Within r2SCAN, Ga₂MgSc₃ (space group P4/mmm) (remark: without LO-TO splitting) is found to have a highest-frequency Γ mode without LO–TO splitting of 273 1/cm.
Within PBEsol, AuIrTi₄ (space group P4/mmm) is found to have an elastic stiffness c44 of 107.2 GPa, a VRH Poisson's ratio of 0.310, a longitudinal sound velocity vl (polycrystalline) of 5.106 km s⁻¹, a polycrystalline transverse sound velocity of 2.681 km s⁻¹ and a Debye temperature (elastic) of 355.9 K.
In₃AgAs₂Se₂ (space group P4̄m2) was studied in PET-OMAD-S (machine-learned potential), where its bulk modulus equals 52 GPa.
CrB-type VB (space group Cmcm) was studied in r2SCAN, where its unit cell dimension a equals 3.030 angstrom, its b equals 8.005 angstrom, its lattice parameter c equals 2.957 angstrom, its ρ equals 5.718 g/cm3, its average nearest-neighbour interatomic distance equals 2.005 angstrom and its shortest V–X distance (X any atom) equals 2.224 angstrom. Experimentally, it has a = 3.06, b = 8.048, c = 2.972 Å (on the paper's own axes) and a density of 5.44 g/cm³ (CrB type, pycnometry).
Within PBEsol, Ge₄Sn₂S₄TeSe (space group Cm) is found to have a polycrystalline transverse sound velocity of 2.264 km s⁻¹ and a Debye temperature (elastic) of 265.7 K.
ZnPt₃Ca₂ (space group R3̄m) was studied in PET-OMAD-S (machine-learned potential), where its bulk modulus equals 120 GPa.
Within PET-OMat-S (machine-learned potential), CsRb2Au3 (space group P4/mmm) is found to have a V/N of 38.5 Å³/atom.
AlGa₂Hf (space group I4/mmm) was studied in TM, where its V/N equals 16.4 Å³/atom.
Within r2SCAN, Mn₂ScSi₂ (space group I4/mmm) is found to have an average DOS within approximately ±0.2 eV of the Fermi level of 0.539 states/eV per atom, an electron spin polarization in an energy window around EF of -21.78 % and a largest on-site spin moment of 2.441 Bohr magnetons.
Within r2SCAN, GaSnAgF₆ (space group P3) (-1.5% biaxial strain in the (0001) plane) is found to have a wavenumber of the lowest-lying optical phonon at the Brillouin zone centre (negative if imaginary) of 70.06 1/cm, a mean clamped-ion dielectric constant of 3.008, a mean long-wavelength refractive index of 1.734 and a Δn (ne − no) of -0.089.
Within MS-B86bl, Pt₄VMnNb₂ (space group Cmmm) is found to have an average DOS within approximately ±0.2 eV of the Fermi level of 0.713 states/eV per atom, an electron spin polarization in an energy window around EF of -14.03 % and a largest on-site spin moment of 3.372 Bohr magnetons.
Within HSE06, ZrLi₂K₂Te₄ (space group C222) is found to have a calculated Eg of 2.20 eV.
Mg₂SrN₂ (space group P3̄m1) (-1% biaxial strain in the (0001) plane) was studied in PET-OMAD-S+D3(BJ) (machine-learned potential), where its average lattice thermal conductivity at 300 K equals 13.23 W m⁻¹ K⁻¹, its lattice contribution to the thermal conductivity normal to the c axis at 300 K equals 15.20 W m⁻¹ K⁻¹, its lattice thermal conductivity parallel to c (300 K) equals 9.287 W m⁻¹ K⁻¹ and its average κL at 300 K (isotopically pure) equals 13.50 W m⁻¹ K⁻¹.
HfTeH₂ (space group I4mm) was studied in PET-OMat-S (machine-learned potential) (remark: without LO-TO splitting), where its highest-frequency Γ mode without LO–TO splitting equals 1467 1/cm.
Within r²SCAN+D3(BJ), ZrHf₄S₉Te (space group P3m1) (+1.5% uniaxial strain along [11-20]) is found to have an average DOS within approximately ±0.4 eV of the Fermi level of 0.183 states/eV per atom, an elastic strain energy of 1.989 meV/atom and a stress along the uniaxial loading direction (positive for tension) of 1.884 GPa.
Mg2CdZnO4 (space group Cm) was studied in r²SCAN+D3(BJ)-ATM, where its calculated smallest valence-to-conduction band gap at the same k-point equals 1.902 eV.
Within LDA, MoSi (space group Pm3̄m) is found to have a formation energy per atom of -0.16 eV/atom.
Within PBEsol, TlLiMg3O4 (space group Cm) is found to have a formation energy per atom of -2.10 eV/atom.
Within HSE06, zinc-blende MgSe (space group F-43m) (-2.4% biaxial strain in the (111) plane) is found to have a calculated smallest valence-to-conduction band gap at the same k-point of 3.657 eV. In experiments on unstrained MgSe (zinc blende, F-43m), the band gap is 4.05 eV (300 K).
Within r2SCAN, CaBa₂B₂Se₄S₂ (space group P1̄) (remark: without LO-TO splitting) is found to have a highest-frequency Γ mode without LO–TO splitting of 826 1/cm.
Within r²SCAN+rVV10, CoC₂N₂S₂ (space group C2/m) (at 1 GPa) is found to have a calculated Eg of 0.74 eV. Experiment gives CoC2N2S2 (C2/m) at ambient pressure a band gap of 3.2 eV (powder, diffuse reflectance).
Within MACE-MPA-0 (machine-learned potential), Sc₄Si₃GeO₁₄ (space group Pm) is found to have a formation energy per atom of -3.10 eV/atom.
RhY (space group P2₁/m) was studied in HSE12+SOC, where its average DOS within approximately ±0.4 eV of the Fermi level equals 0.271 states/eV per atom.
β-HfBaP₂O₈ (+1.5% biaxial strain in the (0001) plane) was studied in r2SCAN, where its unit cell dimension a equals 5.342 angstrom, its lattice parameter c equals 7.437 angstrom, its ρ equals 4.569 g/cm3, its average nearest-neighbour interatomic distance equals 1.694 angstrom, its minimum first-shell distance around P equals 1.504 angstrom and its first-shell P bond distance (max.) equals 1.550 angstrom.